Calculated properties

HSE06 gives a (110)-oriented IrAu8 surface in I4/mmm (12.2 Å thick film) (remark: doubtful: it includes the strain energy of another functional's geometry) a surface energy γ of 0.98 J/m^2.

HISS predicts that neutral Hf on the Ga site in Hf3Co3Ga in Cmcm (periodic cell with 42 atoms) has a D(E) averaged from about 0.4 eV below to about 0.4 eV above E_F of 0.482 states/eV per atom.

TM gives ordered Mg0.5Cd0.25Zn0.25Se in I-42m (remark: doubtful: it includes the strain energy of another functional's geometry) a formation energy from the elements of -0.90 eV/atom.

PBEsol gives a (001)-oriented α-cristobalite beryllium fluoride surface (8.3 Å thick film) a conduction band minimum below the vacuum level of 2.44 eV.

HSE06 gives Sn-site Zn (site 1 of 2) in Au4Ag5InSn2 in P3m1 (site fraction 1/8) a D(E) averaged from about 0.4 eV below to about 0.4 eV above E_F of 0.258 states/eV per atom.

r²SCAN gives Sn substituting for Rh in Nb3Rh in Pm-3n (1 in 8) a D(E) averaged from about 0.4 eV below to about 0.4 eV above E_F of 0.852 states/eV per atom.

HSEsol predicts that a (101)-oriented ordered PbS0.5Se0.5 surface in I41/amd (10.7 Å thick film) has a calculated minimum direct energy gap of 1.534 eV. Experimentally, bulk PbS0.5Se0.5 (alloy, Fm-3m) has a band gap of 0.33 eV (300 K).

PBEsol predicts that Cu-site Ti in chalcostibite copper antimony disulfide (with 12.5% titanium) (remark: doubtful) has a net magnetic moment of the simulation cell (spin only) of 0.408 μ_B and a largest local spin magnetic moment μ_spin of 0.218 μ_B.

vdW-DF-cx predicts that neutral Ir on the Cu site in IrCuAl2 in Fm-3m (periodic cell with 32 atoms) has a D(E) averaged from about 0.4 eV below to about 0.4 eV above E_F of 0.321 states/eV per atom.

N12 predicts that Ti-site Hf (10-fold site) in Ti3Bi in C2/c (site fraction 1/24) has a D(E) averaged from about 0.4 eV below to about 0.4 eV above E_F of 1.160 states/eV per atom.

MVS gives Zr substituting for Hf (site 1 of 2) in Hf3GeO8 in P2/m (1 in 6) a calculated largest E_g near the Fermi energy of 3.462 eV and a calculated occupied-unoccupied gap of 3.462 eV.

HSE06 predicts that Ni substituting for Ge in β-MoGe2 in I4/mmm (1 in 18) has a D(E) averaged from about 0.4 eV below to about 0.4 eV above E_F of 0.296 states/eV per atom.

PBEsol gives neutral Mo on the Co site (next to 6 Co, 1 Mo, 2 Ni and 3 Ti) in Ti2MoCo6Ni3 in R3m (periodic cell with 36 atoms) an average nearest-neighbor outward relaxation at the defect site of 0.054 angstrom and a maximum host-atom displacement of 0.134 angstrom.

r²SCAN gives Al-site Zn in Fe7Al in I4/mmm (site fraction 1/4) a D(E) averaged from about 0.4 eV below to about 0.4 eV above E_F of 0.571 states/eV per atom, a spin polarization P close to the Fermi level of -46.40 %, a net magnetic moment of the simulation cell (spin only) of 70.67 μ_B and a largest local spin magnetic moment μ_spin of 2.729 μ_B.

r²SCAN+D3(BJ)-ATM gives a (11-20)-oriented Hf2GaN surface in R3m (9.5 Å thick film) a D(E) averaged from about 0.2 eV below to about 0.2 eV above E_F of 0.490 states/eV per atom.

MACE-MPA-0 (machine-learned potential) predicts that vanadium-site Na in hexagonal vanadium diboride (site fraction 1/8) has a substitutional energy of 4.14 eV.

r²SCAN gives a (110)-oriented Ti4CoZn3 surface in P4/mmm (10.7 Å thick film) (remark: doubtful) a surface energy γ of 1.66 J/m^2.

PBEsol gives a neutral Li vacancy defect (site 2 of 2) in Li3IrO4 in P-1 (periodic cell with 32 atoms) (remark: doubtful: the moment doesn't fit the electron count, so bands are partly filled on this k-mesh) a net magnetic moment of the simulation cell (spin only) of 0.647 μ_B and a largest local spin magnetic moment μ_spin of 0.771 μ_B.

HSE12 predicts that a (11-20)-oriented TiVMo2N4 surface in P-6m2 (4.2 Å thick film) (remark: doubtful: it includes the strain energy of another functional's geometry) has a surface energy γ of 2.88 J/m^2.

DSH predicts that Ag-site vanadium in beta-silver aluminate (site fraction 1/8) (remark: doubtful: the moment doesn't fit the electron count, so bands are partly filled on this k-mesh) has a calculated largest E_g near the Fermi energy of 1.305 eV, a calculated occupied-unoccupied gap of 0.000 eV, a net magnetic moment of the simulation cell (spin only) of 3.5 μ_B and a largest local spin magnetic moment μ_spin of 2.457 μ_B. In experiments on undoped AgAlO2 (orthorhombic β, Pna21), the band gap is 2.95 eV.

HSE06 predicts that a (100) film of Co2PtSi2 (about 13 Å thick (on the ordered crystal's own axes)) has an E_vac − E_F of 4.70 eV.

HSE06 gives a (001)-oriented slab of NiAu2 (ca. 13 Å thick, outermost gold exchanged for palladium) a calculated band gap of 0.00 eV.

TASK gives a neutral O vacancy defect in MgLa2VO6 in R-3 (periodic cell with 30 atoms) a net magnetic moment of the simulation cell (spin only) of 5 μ_B and a largest local spin magnetic moment μ_spin of 1.769 μ_B.

HSE06 predicts that a neutral Ti vacancy in Ti4TaN4 in I4/m (36-atom cell) has a D(E) averaged from about 0.4 eV below to about 0.4 eV above E_F of 0.328 states/eV per atom.

r²SCAN gives a (100)-oriented TaIrZn2 surface in I-4m2 (4.2 Å thick film) an average nearest-neighbor distance of 2.573 angstrom, a height difference between the highest and lowest nuclei in the film of 2.411 angstrom and a min. internuclear distance of 2.531 angstrom.

HSE06 gives a neutral Ga vacancy (site 2 of 5) in Ga5N3P2 in R3m (30-atom cell) a D(E) averaged from about 0.4 eV below to about 0.4 eV above E_F of 0.235 states/eV per atom.

r²SCAN predicts that Hf3Sc3Ru4Ga2 in I4/mmm has a D(E) averaged from about 0.4 eV below to about 0.4 eV above E_F of 0.279 states/eV per atom, a G_VRH of 81.34 GPa, a modulus of elasticity (Hill average) of 206.3 GPa, an E_mix (ref. Sc3Ru2Ga and Hf3Ru2Ga, both P4/mmm) of -61.59 meV/atom, a ν_VRH of 0.268 and a polycrystalline longitudinal elastic wave velocity v_l of 5.126 km/s.

PBEsol predicts that a (110)-oriented Ba4Mg3Ag surface in P4/mmm (8.9 Å thick film) has a D(E) averaged from about 0.2 eV below to about 0.2 eV above E_F of 1.161 states/eV per atom.

PET-MAD-S 1.6 (machine-learned potential) gives KTlSe2 in I4/mcm a cell volume per atom of 29.6 Å³ per atom.

HSE06 gives Sn-site Ir in D019 Ti3Sn (site fraction 1/6) a substitutional energy of -0.05 eV.

rev-vdW-DF2 gives a freestanding sheet of platinum ditelluride in P63mc (thickness of 4 layers) a calculated band gap of 0.00 eV. In the lab, PtTe2 (1T monolayer, P-3m1) shows a band gap of 0.51 eV (monolayer, film, scanning tunneling spectroscopy).

PBEsol gives a neutral N vacancy defect (next to 1 B) in Ga2BN3 in Imm2 (relative to the pure elements, supercell of 30 atoms) an energy of formation of 3.63 eV.